Calculations on Cd4RbP2As (space group R-3m, rhombohedral) ((0001) biaxial strain, ε∥ = +1.5%, ε⊥ = 0) with PBEsol (remark: without LO-TO splitting) yield a top optical phonon of 268 cm⁻¹. With r²SCAN, we obtain for ordered Ge0.25Si0.75O2 (space group C2/m, monoclinic) a bulk modulus of 297 GPa. As measured, KAuF6 (R-3m) has a volume of 14.83 Å³/atom (diffraction). With r²SCAN, we obtain for KAuF6 (space group R-3m) a volume of 15 Å³ per atom. Calculations on InHf2O (space group R3m, rhombohedral) with PBEsol yield a lowest optical phonon at the zone centre (negative if imaginary) of 62.95 cm⁻¹. With HSE06, we obtain for RbZnInBr6 (space group P312) a lowest optical phonon at the zone centre (negative if imaginary) of 43.43 cm⁻¹. Calculations on Ni3Mg2As (space group R-3m, rhombohedral) with HSE06 yield a lowest optical phonon at the zone centre (negative if imaginary) of 99.39 cm⁻¹. Calculations on YIn4As5 (space group I-4m2) with HISS yield a calculated smallest direct gap of 1.178 eV. With r²SCAN, we obtain for Au2InAsS4 (space group P1, triclinic) a bulk modulus of 17 GPa. Calculations on PdPtGe (space group F-43m) with vdW-DF-cx (remark: doubtful: it includes the strain energy of another functional's geometry) yield an energy of formation of -0.3 eV per atom. With r²SCAN, we obtain for HfZr3C2N2 (space group Pmmm) a volume of 12 Å³ per atom. Calculations on SnMnNa2Br6 (space group R3, rhombohedral) with PBEsol (remark: without LO-TO splitting) yield a top optical phonon of 162 cm⁻¹. With PET-OMAD-S (machine-learned potential), we obtain for ordered BeAs0.5P3.5 (space group P1, triclinic) a shear modulus (Hill average) of 39.05 GPa, a Young's modulus (Hill average) of 94.42 GPa, a Poisson's ratio (Hill average) of 0.209, a longitudinal speed of sound in a polycrystal of 5.914 km/s, a transverse speed of sound in a polycrystal of 3.588 km/s and an elastic Debye temperature of 459.5 K. Calculations on ordered AlSb0.75As0.25 (space group R-3m, rhombohedral) (at 3 gigapascals) with r²SCAN yield a density of states within about 0.2 eV of the Fermi level of 0.379 states/eV per atom. In the lab, SiS2 (I-42d) shows a volume of 21.34 Å³/atom (diffraction). Calculations on CdI2-type silicon disulfide with BEEF-vdW yield a volume of 20 Å³ per atom. Calculations on RuCoIr8 (space group P4/m, tetragonal) with HSE06 yield a calculated band gap of 0.0 eV. With HSE06, we obtain for ordered Mo0.5W0.5O3 (space group P4/n, tetragonal) a highest zone-centre vibration of the computed cell of 1090 cm⁻¹. Calculations on Al3Pt2 (space group P-3m1, trigonal) with PBEsol yield a bulk modulus of 167 GPa. Calculations on ordered In0.6Ga0.4P0.6As0.4 (space group Imm2, orthorhombic) ((001) plane strained biaxially by +1%) with PBEsol yield an energy relative to the unstrained cell of 1.426 meV/atom and a mean in-plane stress, positive in tension of 0.932 GPa. Calculations on Sr2BiSbO6 (space group C2/m) with PBEsol yield a calculated band gap of 2.0 eV. Calculations on TiTa3Nb4 (space group P4/mmm) with PBEsol yield a bulk modulus of 181 GPa. Calculations on Ga3In3S3Te2Se (space group P31m, trigonal) with LDA yield a highest zone-centre vibration of the computed cell of 284.3 cm⁻¹ and an energy of mixing from InGaSSe and InGaSTe in the P3m1 structure of -0.586 meV/atom. Calculations on SnPb3S4 (space group R-3m, rhombohedral) (at 4 gigapascals) with r²SCAN (remark: doubtful: the gap is so narrow that the bands may be crossed or inverted) yield a calculated band gap of 0.1 eV. With HSE06, we obtain for Ga3Ca (space group Pm-3m, cubic) an elastic constant C44 of 38.04 GPa, a Poisson's ratio (Hill average) of 0.204, a longitudinal speed of sound in a polycrystal of 4.236 km/s, a transverse speed of sound in a polycrystal of 2.584 km/s and an elastic Debye temperature of 311.6 K. With PBEsol+DMFT, we obtain for V3WS8 (space group P-6m2, hexagonal) a largest lasting moment of a d shell in the paramagnet of 0.468 μB, a largest instantaneous moment of a d shell of 1.809 μB and a mass enhancement of the quasiparticles of 1.471.